compound  symmetry  system  functional  volume [Å³ per atom]  experimental value
rutile WO<sub>2</sub>  P4<sub>2</sub>/mnm, no. 136  at 3 GPa  OFR2  10.9  WO2 (P21/c) at ambient pressure: volume 11.09 Å³/atom (diffraction)